Compound, Space group, Functional, "BR (300 K, PBEsol) [GPa]", expt.
Ni2ZrAl, Fm-3m, "PBEsol, Reuss's bound at 300 K", 159, -
L12 titanium trialuminide, -, "PBEsol, Reuss's bound at 300 K", 107, TiAl3 (I4/mmm): bulk modulus = 97 GPa (ultrasonic pulse echo)
ZrAs, Fm-3m, "PBEsol, Reuss's bound at 300 K", 124, -